1. lead dioxide (No. 87), -4.5% uniaxial strain along [110], other dimensions held: CHGNet 0.3.0 (machine-learned potential) energy relative to the unstrained cell 7.193 meV/atom, uniaxial stress, positive in tension -2.801 GPa
2. calcium indium sulfide (No. 66): r²SCAN computed smallest direct gap 2.726 eV [expt.: CaIn2S4 (Fd-3m): band gap 1.98 eV]
3. Mg3Au3Ge (No. 166): LAK energy of formation -0.24 eV per atom
4. CsTe (Pbam): r²SCAN volume 46.1 Å³ per atom
5. VW (No. 227), +1.5% biaxial strain in the (111) plane, other dimensions held: WC density of states within about 0.2 eV of the Fermi level 0.958 states/eV per atom, mean Fermi velocity 4.852 10⁵ m/s
6. calcium orthostannate (No. 55): rigid-ion Morse (force field) volume 13.2 Å³ per atom [expt.: volume 13.02 Å³/atom (diffraction)]
7. Zr4CN3 (R-3m), at 6 GPa: r²SCAN lattice constant a 3.243 Å, lattice constant c 31.75 Å, density 7.218 g/cm³, mean distance to the nearest neighbour 2.282 Å, shortest distance from C to its first shell of neighbours 2.288 Å, longest distance from C to its first shell of neighbours 2.288 Å
8. PdCuGa2 (No. 225): HSE06 (remark: doubtful: it includes the strain energy of another functional's geometry) energy of formation -0.40 eV per atom
9. Mg2SeTe (P3m1): r²SCAN lowest optical phonon at the zone centre (negative if imaginary) 51.08 cm⁻¹, mean lattice thermal conductivity at 300 K 12.49 W/(m K), lattice thermal conductivity across the c axis at 300 K 13.26 W/(m K), lattice thermal conductivity along the c axis at 300 K 10.95 W/(m K), mean lattice thermal conductivity at 300 K with a single isotope of each element 13.23 W/(m K)
10. GaAl6Sb4As3 (No. 160): SevenNet-0 (machine-learned potential) bulk modulus 53 GPa
11. ordered GaTe0.125Se0.875 (No. 156), +0.75% uniaxial strain along [11-20]: HSE06+D3(BJ) computed smallest direct gap 1.421 eV
12. RbBeSb (No. 187): LDA (VWN) hole mass (harmonic mean over directions) 0.309 m_e
13. Li2ThSnSe4 (No. 10): r²SCAN mean electron mass 0.79 electron masses
14. Ag2CuVTe4 (No. 111): HISS shear modulus (Hill average) 10.14 GPa, Young's modulus (Hill average) 26.08 GPa, elastic constant C11 36.93 GPa, elastic constant C12 11.18 GPa, elastic constant C13 11.44 GPa, elastic constant C33 40.87 GPa
15. Cs2PdF6 (P-3m1): r²SCAN (remark: without LO-TO splitting) top optical phonon 574 cm⁻¹
16. SrMgSF2 (No. 99): PET-MAD-S 1.6 (machine-learned potential) (remark: without LO-TO splitting) top optical phonon 394 cm⁻¹